Computed values

* Cd2HgSe3 (P3m1): HSE06 computed band gap 0.46 eV
* LaRuSn (P4/nmm): HSE06 computed band gap 0.00 eV
* Y4Ru4Ga (C2/m): r²SCAN computed band gap 0.00 eV
* Nb4Zn3 (P6/mmm): LDA (VWN) computed band gap 0.00 eV
* NaFeO6I (P312), pressurized to 5 GPa: HSE06 computed band gap 2.85 eV
* SrCa3Cu4 (P3m1), ε_[1-100] = -1%, uniaxial: HSE06 computed band gap 0.00 eV
* MoNbS4 (Pmmn), constrained to the MoReS4 lattice: r2SCAN+D3(BJ) computed band gap 0.00 eV
* calcium hexaboride (CaB6) (Pm-3m), constrained to the BaB6 lattice: r²SCAN computed band gap 0.21 eV; vs lab value: unstrained CaB6 (Pm-3m): band gap = 1.0 eV (at X point, approximate, ARPES)
* AlGa3P2As2 (Cm): HSE06@PBE computed band gap 1.99 eV
* RuAg2O5 (I4mm): HSE06+D3(BJ) computed band gap 0.00 eV
* CrRuTe (Cmcm), at 4 GPa: HSE06+D3(BJ) computed band gap 0.00 eV
* KScSiSe2S2 (P21): HSE06 computed band gap 3.00 eV
* double perovskite strontium nickel tungstate (I4/m), ε_[001] = +1%, uniaxial: HSEsol computed band gap 3.80 eV; vs lab value: unstrained Sr2NiWO6 (I4/m): band gap = 3.17 eV (powder, diffuse reflectance)
* Ca2CrO3I (P4/nmm): HSE12 computed band gap 4.11 eV
* Mg6Te5Se (C2/m): DD-RSH-CAM computed band gap 1.17 eV
* NiCo6Ag (P4/mmm): HSE06 computed band gap 0.00 eV